HfTaC2 in R-3m, compare: mixture by RPBE → V_0 (RPBE) 12.00 Å3/atom, ΔE_f (RPBE) -0.753 eV per atom
CsCl-type IrGa in Pm-3m, compare: structure by RPBE → V_0 (RPBE) 14.53 Å3/atom, ΔE_f (RPBE) -0.351 eV per atom [measured: volume 13.55 Å³/atom (diffraction), formation enthalpy -86.6 kJ/mol (298 K, direct synthesis calorimetry)]